Within r²SCAN+D4, CsRbInGaO4 (space group I-4) is found to have a mean electronic relative permittivity of 3.321, a long-wavelength refractive index (mean over directions) of 1.822 and a birefringence (extraordinary less ordinary index) of -0.032.
Within PBEsol, B2NP (space group P-4m2) (remark: doubtful) is found to have a mean electronic relative permittivity of 8.465, a mean lattice thermal conductivity at 300 K of 96.39 W/(m K), a lattice thermal conductivity across the c axis at 300 K of 105.1 W/(m K), a lattice thermal conductivity along the c axis at 300 K of 79.02 W/(m K), a mean lattice thermal conductivity at 300 K with a single isotope of each element of 102.1 W/(m K) and a long-wavelength refractive index (mean over directions) of 2.909.
ScZnRhO4 (space group Imma) (-0.75% (100) biaxial strain) was studied in PBEsol (remark: doubtful), where its mean electronic relative permittivity equals 6.173 and its long-wavelength refractive index (mean over directions) equals 2.485.
Na2LaBiSeS3 (space group Pm) was studied in r²SCAN, where its mean electronic relative permittivity equals 6.158 and its long-wavelength refractive index (mean over directions) equals 2.482.
Within LDA, BaPbWO6 (space group P312) (at 6 GPa) is found to have a mean electronic relative permittivity of 5.140 and a long-wavelength refractive index (mean over directions) of 2.267.
ScAgF4 (space group P4/mmm) was studied in PBEsol, where its mean electronic relative permittivity equals 3.150, its long-wavelength refractive index (mean over directions) equals 1.775 and its birefringence (extraordinary less ordinary index) equals 0.024.
Ga2Te5 (space group I4/m) (+2.4% uniaxial strain along [001]) was studied in r²SCAN+D4, where its mean electronic relative permittivity equals 12.03 and its long-wavelength refractive index (mean over directions) equals 3.468.
Ca3SSe2 (space group Immm) was studied in PBEsol, where its mean electronic relative permittivity equals 5.635 and its long-wavelength refractive index (mean over directions) equals 2.374.
Within r²SCAN, CaTlInBrCl3 (space group Cm) is found to have a mean electronic relative permittivity of 3.487 and a long-wavelength refractive index (mean over directions) of 1.867.
Within GAM, La2Y2O4TeSe (space group Amm2) (+1% (001) biaxial strain) is found to have a mean electronic relative permittivity of 7.016 and a long-wavelength refractive index (mean over directions) of 2.649.
Within PBEsol, Ba2AuO2I (space group R-3m) is found to have a mean electronic relative permittivity of 4.205, a long-wavelength refractive index (mean over directions) of 2.051 and a birefringence (extraordinary less ordinary index) of 0.043.
Ba2AuP (space group R3m) was studied in PBEsol (remark: doubtful), where its mean electronic relative permittivity equals 11.29, its mean lattice thermal conductivity at 300 K equals 0.929 W/(m K), its lattice thermal conductivity across the c axis at 300 K equals 0.971 W/(m K), its lattice thermal conductivity along the c axis at 300 K equals 0.844 W/(m K), its mean lattice thermal conductivity at 300 K with a single isotope of each element equals 0.929 W/(m K) and its long-wavelength refractive index (mean over directions) equals 3.361.
2H-SiC (space group P63mc) (+0.8% biaxial strain in the (11-20) plane) was studied in LDA, where its mean electronic relative permittivity equals 7.097 and its long-wavelength refractive index (mean over directions) equals 2.664. Experimentally, unstrained SiC (2H, P63mc) has a refractive index of 2.6686 (at 500 nm). Experimentally, unstrained SiC (P63mc) has an electronic permittivity of 6.84 (along c, long-wavelength limit of Cauchy fit to measured indices).
Within r²SCAN+D3(BJ)-ATM, HfTiGe2O8 (space group I-4) (at 8 GPa) is found to have a mean electronic relative permittivity of 5.110, a long-wavelength refractive index (mean over directions) of 2.261 and a birefringence (extraordinary less ordinary index) of -0.080.
Within r²SCAN+D3(BJ)-ATM, Ba3SiSe3SO (space group Cm) is found to have a mean electronic relative permittivity of 4.637 and a long-wavelength refractive index (mean over directions) of 2.153.
Within PBEsol, SrCaPb2TeSeS2 (space group Pm) is found to have a mean electronic relative permittivity of 8.758 and a long-wavelength refractive index (mean over directions) of 2.959.
AgZnVSO3 (space group P1) was studied in PBEsol, where its mean electronic relative permittivity equals 5.461 and its long-wavelength refractive index (mean over directions) equals 2.337.
Within PBEsol, Y2AgAuS4 (space group Pm) is found to have a mean electronic relative permittivity of 8.239 and a long-wavelength refractive index (mean over directions) of 2.870.
Within r²SCAN+D4, Mg6TeS5 (space group Cm) is found to have a mean electronic relative permittivity of 4.035 and a long-wavelength refractive index (mean over directions) of 2.009.
Mg2Cd3Se2Te3 (space group Imm2) (at 8 GPa) was studied in r²SCAN, where its mean electronic relative permittivity equals 6.024 and its long-wavelength refractive index (mean over directions) equals 2.454.
Within PBEsol, K2NaLiTeSe (space group I2_12_12_1) is found to have a mean electronic relative permittivity of 4.241 and a long-wavelength refractive index (mean over directions) of 2.059.
Cs2Na2HfTe4 (space group C222) was studied in PBEsol, where its mean electronic relative permittivity equals 4.327 and its long-wavelength refractive index (mean over directions) equals 2.080.
Ba2SrPbTe3S (space group Pm) was studied in r²SCAN, where its mean electronic relative permittivity equals 6.452 and its long-wavelength refractive index (mean over directions) equals 2.540.
Within PBEsol, LiCu2VSe2S2 (space group P2) (remark: doubtful) is found to have a mean electronic relative permittivity of 6.241 and a long-wavelength refractive index (mean over directions) of 2.498.
Within PBEsol, Cs3KAu2AsP (space group Pm) (+1% (001) biaxial strain) (remark: doubtful) is found to have a mean electronic relative permittivity of 7.417 and a long-wavelength refractive index (mean over directions) of 2.723.
AlGa2P2Sb (space group Cm) (+2% biaxial strain parallel to (100), zero out-of-plane strain) was studied in r²SCAN (remark: doubtful), where its mean electronic relative permittivity equals 10.52 and its long-wavelength refractive index (mean over directions) equals 3.243.
MgZn2Se2Te (space group Cm) was studied in PBEsol, where its mean electronic relative permittivity equals 6.896 and its long-wavelength refractive index (mean over directions) equals 2.626.
Within PBEsol, Lu3ScS3O4 (space group Amm2) is found to have a mean electronic relative permittivity of 7.055 and a long-wavelength refractive index (mean over directions) of 2.656.
Within r²SCAN+D3(BJ), Rb3WO3F3 (space group R3) (under +3% shear between [1-100] and [11-20]) is found to have a mean electronic relative permittivity of 2.410 and a long-wavelength refractive index (mean over directions) of 1.552.
MgZnCd2TeSe3 (space group Cm) was studied in r²SCAN (remark: doubtful), where its mean electronic relative permittivity equals 6.138 and its long-wavelength refractive index (mean over directions) equals 2.478.
Within PBEsol, B2CSe (space group I-42d) (remark: doubtful) is found to have a mean electronic relative permittivity of 8.774 and a long-wavelength refractive index (mean over directions) of 2.962.
BAl2N3 (space group Imm2) was studied in r²SCAN, where its mean electronic relative permittivity equals 4.467 and its long-wavelength refractive index (mean over directions) equals 2.114.